First-principles data

orthorhombic ordered Zr0.5Ti1.5Ge (Fmm2, #42)
functional: MS-PBEl
volume: 17.2 Å³/atom

Ag4TeS5 (I4/m)
functional: WC
volume: 18.6 Å³/atom

orthorhombic Ta3Ir2PdGaIn2 (Amm2, #38)
functional: DFT (r2SCAN)
volume: 16.7 Å³/atom

orthorhombic Cs2KMoBr3Cl3 (Fmm2, #42)
functional: MACE-MPA-0+D3(BJ) (machine-learned potential)
volume: 34.4 Å³/atom

tetragonal TaCo4Al5 (P4/mmm, #123)
functional: PET-OMat-S (machine-learned potential)
volume: 12.6 Å³/atom

PtTe (P42/mmc)
functional: DFT (r2SCAN)
volume: 26.6 Å³/atom
experiment: PtTe (P63/mmc): volume 19.93 Å³/atom (diffraction)

BaSr3Bi2S (I4mm)
functional: DFT (LDA)
volume: 36.6 Å³/atom

NiGe (P213)
functional: PET-OMat-S (machine-learned potential)
volume: 13.2 Å³/atom
experiment: NiGe (Pnma): volume 13.40 Å³/atom (diffraction)

monoclinic Zn3Sn2SiO9 (C2, #5)
functional: DFT (r2SCAN)
volume: 15.4 Å³/atom

Pd3Au3InSb (Pm)
functional: MS1
volume: 17.0 Å³/atom

K4ZnAs2 (R-3m)
functional: revTPSS
volume: 36.4 Å³/atom
experiment: volume 36.67 Å³/atom (293 K, diffraction)

tetragonal Ta4Pt2CoNiCu4Al4 (I-42m, #121)
functional: SG4
volume: 14.0 Å³/atom

monoclinic CsRbO2Cl (Cm, #8)
functional: DFT (r2SCAN)
volume: 29.4 Å³/atom

rhombohedral Ba2IrGa (R3m, #160)
functional: DFT (r2SCAN)
volume: 37.6 Å³/atom

Hf4Ni7PdSn4 (P-43m)
functional: PET-OMat-S (machine-learned potential)
volume: 15.7 Å³/atom

tetragonal LaYO2Te (I4mm, #107)
functional: hybrid DFT (HSE06)
volume: 20.7 Å³/atom

orthorhombic YIrSi (Pnma, #62)
functional: DFT (r2SCAN)
volume: 17.9 Å³/atom

orthorhombic ScPdCu2Ni2 (Imm2, #44)
functional: DFT (PBEsol)
volume: 12.8 Å³/atom

tetragonal TiMoN (I4_1md, #109)
functional: MACE-MPA-0 (machine-learned potential)
volume: 12.2 Å³/atom

rhombohedral ordered K0.5Na0.5CaBr3 (R3, #146)
functional: DFT (PBEsol)
volume: 32.4 Å³/atom

Ti6C3S2 (C2/m)
functional: MACE-MPA-0 (machine-learned potential)
volume: 13.1 Å³/atom

hexagonal ordered In0.5Ga0.5Se0.5Te0.5 (P6_3mc, #186)
functional: r2SCAN+D3(BJ)
volume: 30.1 Å³/atom

triclinic CsLiCdO2 (P-1, #2)
functional: SevenNet-l3i5 (machine-learned potential)
volume: 18.4 Å³/atom

orthorhombic Hf3Fe (Cmcm, #63)
functional: DFT (r2SCAN)
remark: doubtful
volume: 19.0 Å³/atom

monoclinic CoPd2 (C2/m, #12)
functional: DFT (PBEsol)
volume: 13.4 Å³/atom

tetragonal RhAg2Zn3 (P4/mmm, #123)
functional: DFT (r2SCAN)
volume: 14.8 Å³/atom

triclinic Ag2AuIn2Sb2 (P-1, #2)
functional: SevenNet-l3i5 (machine-learned potential)
volume: 25.2 Å³/atom

orthorhombic ordered Sr0.5Ca0.5Ag3 (Pmm2, #25)
functional: PET-OMat-S (machine-learned potential)
volume: 23.4 Å³/atom

orthorhombic TiMo (Pmmn, #59)
functional: DFT (r2SCAN)
volume: 16.1 Å³/atom

AgCu2Sn4 (R-3m)
functional: DFT (PBEsol)
volume: 20.9 Å³/atom

triclinic ordered MgZr0.25Ti0.75O3 (P-1, #2)
functional: rigid-ion Morse (force field)
volume: 10.5 Å³/atom

orthorhombic Cs4H2FBr (Pmmm, #47)
functional: DFT (r2SCAN)
volume: 36.2 Å³/atom